Computed values

| crystal | symmetry | case | functional | remark | bulk modulus [GPa] | measured |
|---|---|---|---|---|---|---|
| CoAuSn8 | C222, orthorhombic | - | PET-OMat-S (machine-learned potential) | - | 51 | - |
| Ge2Sc2Te5 | P-3m1, trigonal | - | LDA | - | 41 | - |
| Fe2Co3Ni3 | Pmmm | - | MEAM (force field) | - | 206 | - |
| La2YScO6 | Amm2, orthorhombic | - | MACE-MPA-0 (machine-learned potential) | - | 124 | - |
| PbZrBr6 | P312, trigonal | - | SevenNet-l3i5+D3(BJ) (machine-learned potential) | - | 10 | - |
| Ti6IrAg | Pm-3, cubic | - | MACE-MPA-0 (machine-learned potential) | - | 141 | - |
| NaGaTe2 | I4/mcm | on the lattice of NaInTe2 | PBEsol | - | 17 | - |
| δ-VN | - | - | r²SCAN | - | 334 | VN (Fm-3m): bulk modulus 268 GPa (single crystal, film, Voigt-Reuss-Hill average of measured single-crystal elastic constants) |
| ordered Si0.1Ge0.9 | R3m, rhombohedral | - | GFN1-xTB (tight binding) | - | 70 | - |
| WS3 | Pm-3m | - | RPBE | - | 92 | - |
| KLaTi2O6 | Fm-3m, cubic | - | PBE | doubtful | 176 | - |
| hexagonal-diamond Ge | P63/mmc | - | revPBE | - | 62 | Ge (Fd-3m): bulk modulus 76 GPa (isotropic aggregate from single-crystal data) |
| ordered In0.5Al0.5P | P3m1, trigonal | - | PBEsol+D3(BJ) | - | 78 | - |
| YH2F | P4/mmm, tetragonal | - | PET-MAD-S 1.6 (machine-learned potential) | - | 50 | - |
| In4Ga2P3As3 | Cm | - | PET-OMAD-S (machine-learned potential) | - | 61 | - |
| HfSe2 | P6_3/mmc, hexagonal | - | optB88-vdW | - | 37 | - |
| rock-salt InN | Fm-3m | - | r²SCAN | - | 186 | bulk modulus 170 GPa |
| Al3P2As | Cm, monoclinic | - | GFN1-xTB (tight binding) | - | 69 | - |
| ordered YTa0.5Nb0.5O4 | C2, monoclinic | - | PBEsol | - | 160 | - |
| Co2Si | Fm-3m, cubic | - | PBE | - | 186 | - |
| PbAl2SnO6 | P-3m1, trigonal | - | SevenNet-l3i5 (machine-learned potential) | - | 127 | - |
| BaZn4Si3 | P4/mmm | - | PBE | - | 65 | - |
| Ti8Si5Ge3 | P2/m | - | PBEsol | - | 136 | - |
| In3P2As | C222, orthorhombic | - | PET-OMat-S (machine-learned potential) | - | 54 | - |
| Al4P3As | Amm2 | - | PBE | - | 79 | - |
| paraelectric LiTaO3 | - | - | SevenNet-l3i5 (machine-learned potential) | - | 152 | LiTaO3 (trigonal, R3c): bulk modulus 126.36 GPa (298 K, Hill average of measured adiabatic single-crystal elastic constants) |
| ordered AlAs0.5Sb0.5 | P3m1, trigonal | - | r2SCAN+D3(BJ)-ATM | - | 65 | - |
| InGa4N3Sb2 | Cm, monoclinic | - | SevenNet-0 (machine-learned potential) | - | 17 | - |
| Ag2PdSn | P4/nmm, tetragonal | - | PET-OMat-S (machine-learned potential) | - | 86 | - |
| InBP2 | P-4m2 | - | PET-OMAD-S (machine-learned potential) | - | 100 | - |
| Na2Cd3Te4 | P-43m, cubic | - | PET-OMat-S (machine-learned potential) | - | 26 | - |
| LiPtO6Cl | P312 | - | PET-OMAD-S (machine-learned potential) | - | 81 | - |